Calculated properties

* AgO [P6222], treated as non-magnetic: DFT-r2SCAN formation energy -0.1 eV per atom; vs measured: AgO (P21/c): formation enthalpy -12 kJ/mol (at 298 K)
* K2CuMoF6 [P-3m1]: r²SCANh V/N 16 Å³ per atom
* CsH [Cmme]: DFT-r2SCAN formation energy -0.2 eV per atom; vs measured: CsH (Fm-3m): formation enthalpy -11.92 kcal/mol (298 K, reaction calorimetry with HCl)
* SrSO4 [I41/amd]: DFT-PBE density ρ 3.48 g/cm³, ΔE vs. competing phases 40 meV/atom, crystal binding energy relative to isolated atoms 5.04 eV per atom; vs measured: SrSO4 (celestine, Pnma): density 4 g/cm³
* hexagonal Li3P: DFT-r2SCAN V/N 15 Å³ per atom; vs measured: volume 14.63 Å³/atom (167 K, diffraction)
* ZrSnSe4 [Imm2]: optB86b-vdW density ρ 5.57 g/cm³, ΔE vs. competing phases 38 meV/atom
* PdPtTe2 [R3m]: r²SCAN+rVV10 net magnetic moment μ 0.0 Bohr magnetons per atom
* NiFeO2F [P-1], start: HSE06: G₀W₀@HSE06 G0W0 quasiparticle band gap with an HSE06 starting point 3.69 eV, smallest same-spin direct gap from G0W0 on top of HSE06 3.90 eV, CBM exchange splitting (G0W0, HSE06 starting point) 1.93 eV, exchange splitting of the valence band maximum from G0W0 on top of HSE06 0.16 eV
* CrMnAs2 [Pmn21]: DFT-PBE density ρ 7.18 g/cm³, ΔE vs. competing phases 15 meV/atom, crystal binding energy relative to isolated atoms 3.70 eV per atom, total density of states (TDOS) at E_F 0.66 per eV per atom
* LiBePO4 [R3], start: r²SCAN: G₀W₀@r²SCAN minimum direct G0W0 band gap (r2SCAN starting point) 10.13 eV, difference between the direct and fundamental band gaps (G0W0 from r2SCAN) 0.11 eV
* Ti3RhIr2Bi3 [Imm2]: r²SCAN+rVV10 formation energy -0.6 eV per atom
* Fe11Co3Ir2 [Pm-3m]: DFT-r2SCAN formation energy -0.2 eV per atom
* MgHfCo4 [F-43m]: DFT-PBE V/N 13 Å³ per atom
* Sr2FeRuO6 [P4/mbm]: DFT-r2SCAN (remark: the magnetic order is undecided) net magnetic moment μ 0.7 Bohr magnetons per atom
* InVBr3 [R-3c]: r²SCAN+U+rVV10 V/N 28 Å³ per atom
* Pr2ZnO4 [Cmce]: DFT-r2SCAN formation energy -3.0 eV per atom
* K2CoBr4 [P21/m]: DFT-r2SCAN V/N 33 Å³ per atom
* Li2NiGa [F-43m]: DFT-r2SCAN V/N 12 Å³ per atom
* CsLuSnS4 [P21]: r²SCAN+rVV10 net magnetic moment μ 0.0 Bohr magnetons per atom
* Rb2Te3 [Immm]: r²SCAN+rVV10 density ρ 4.71 g/cm³, ΔE vs. competing phases -20 meV/atom, crystal binding energy relative to isolated atoms 2.71 eV per atom
* TlAlTe2 [I4/mcm]: DFT-r2SCAN formation energy -0.6 eV per atom
* KAgAu2Se2 [C2/c]: DFT-HSE06 theoretical band gap 2.2 eV
* ordered Mg0.25Zn0.75Ir [P4/mmm]: DFT-r2SCAN net magnetic moment μ 0.0 Bohr magnetons per atom
* LiAlSe2 [I-42d]: DFT-HSE06 theoretical band gap 4.0 eV; vs measured: LiAlSe2 (Pna21): band gap 3.6 eV (powder, optical band gap)
* TlCrF4 [P4/mbm]: r²SCAN+U density ρ 6.18 g/cm³, ΔE vs. competing phases 10 meV/atom
* Li2FeO3 [C2]: r²SCAN+U net magnetic moment μ 0.0 Bohr magnetons per atom
* Na4Co3FeO8 [R-3m]: r²SCAN+U density ρ 4.99 g/cm³, ΔE vs. competing phases 59 meV/atom
* AlP3O9 [P21/c]: r²SCAN+rVV10 ε(0) 4
* TlAuSe2 [P4/mbm]: DFT-r2SCAN theoretical band gap 0.0 eV
* LaCuBi2 [P4/nmm], compare: mixture: DFT-PBEsol V_0 (PBEsol) 25.68 Å³ per atom, PBEsol formation energy -0.581 eV per atom
* ZnPH [Pmn21]: DFT-r2SCAN formation energy -0.1 eV per atom
* CaLa2NiO6 [P21/c]: DFT-PBE theoretical direct band gap 1.45 eV